Task: estimate the SCAN result for MgLaAl2 [P4/mmm].
Answer: calculated Eg 0.00 eV

Q: What does PBEsol+DMFT give for MnZn4 [Im-3m] (remark: not the ground state)?
A: The calculated Eg is 0.00 eV.

Q: What does DFT-HSE06 give for Pb4CdTe5 [Immm]?
A: The calculated Eg is 0.52 eV.

Task: estimate the DFT-HSE06 result for Mn6N [P-31m].
Answer: calculated Eg 0.00 eV

Q: What does B3LYP give for GaAl2N2P [Cm] (under biaxial strain of -1.2% in the (100) plane)?
A: The calculated Eg is 1.46 eV.

Q: What does DFT-r2SCAN give for LaYCo [Immm] (under uniaxial strain of -0.8% in the [100] direction)?
A: The calculated Eg is 0.00 eV.

Q: What does DFT-HSE06 give for La2Sn3SiSb2 [Fmmm]?
A: The calculated Eg is 0.00 eV.

Task: estimate the GW (G0W0@PBE) result for MgCd2S3 [P3m1] (under biaxial strain of +3.6% in the (0001) plane).
Answer: calculated Eg 2.29 eV

Q: What does DFT-HSE06 give for Rh2NiCu4 [I4/mmm] (remark: doubtful: the cell isn't fully relaxed)?
A: The calculated Eg is 0.00 eV.

Q: What does DFT-PBEsol give for ScInAlN3 [P3m1] (4 GPa)?
A: The calculated Eg is 1.62 eV.

Task: estimate the DFT-r2SCAN result for B2 IrAl [Pm-3m] (under biaxial strain of +0.75% in the (110) plane).
Answer: calculated Eg 0.00 eV

Task: estimate the DFT-HSE06 result for silver gallium ditelluride (AgGaTe2) [I-42d].
Answer: calculated Eg 1.19 eV
Experiment gives it a band gap of 1.32 eV.

Q: What does DD-RSH-CAM give for LiCaScF6 [P3]?
A: The calculated Eg is 13.33 eV.

Task: estimate the DFT-r2SCAN result for RbBrF6 [R-3m] (-1.5% biaxial strain in the (10-10) plane).
Answer: calculated Eg 4.17 eV

Task: estimate the M06-2X result for scandium oxide chloride (ScOCl) [Pmmn].
Answer: calculated Eg 8.90 eV

Task: estimate the TASK result for RbAg2RhF6 [R-3].
Answer: calculated Eg 2.59 eV